ZrO2 [Pbcn]
functional: HSE06
computed band gap Eg: 6.05 eV
measured: ZrO2 (phase not stated): band gap = 5.8 eV (gate oxide)

GeSi3O8 [P3m1]
functional: HSE06@PBE
computed band gap Eg: 6.71 eV

S3 Se1 Sn4, two-dimensional structure
functional: HSE06@PBE
computed band gap Eg: 1.17 eV

Mo1 S2 Se2 W1 [No. 187], +3% biaxial strain in (0001), no Poisson relaxation
functional: GLLB-SC
computed band gap Eg: 0.17 eV
measured: Mo1 S2 Se2 W1 (alloy, P63/mmc): optical gap = 1.74 eV (nanostructure, UV-Vis absorbance)

Ga1 In1 O6 Sc2 [No. 8], under biaxial strain of +2.4% in the (001) plane
functional: mBJ
computed band gap Eg: 5.12 eV

fluorite-type SnO2, lattice fixed to that of ZrO2
functional: HSEsol
computed band gap Eg: 1.54 eV
measured: unstrained SnO2 (P42/mnm): band gap = 3.54 eV

MoSe2, sheet
functional: PBE
computed band gap Eg: 1.45 eV

As1 Bi1 F2 N2 [No. 15], shear strain of +4.5% between the [001] and [010] directions
functional: PBE0@PBE
computed band gap Eg: 3.81 eV

zinc-blende AlAs [No. 216]
functional: GW (G0W0@PBE)
computed band gap Eg: 2.04 eV
measured: band gap = 2.16 eV (cubic, indirect)

O6 Si2 Sn1 [No. 5]
functional: GW (G0W0@PBE)
computed band gap Eg: 6.11 eV

CoAl [R-3m], spins ferromagnetic
functional: BLYP
computed band gap Eg: 0.00 eV
measured: CoAl (Pm-3m): band gap = 0 eV (metallic, no gap)

Bi1 Rb1 Te2 [No. 194]
functional: PBEsol
computed band gap Eg: 1.00 eV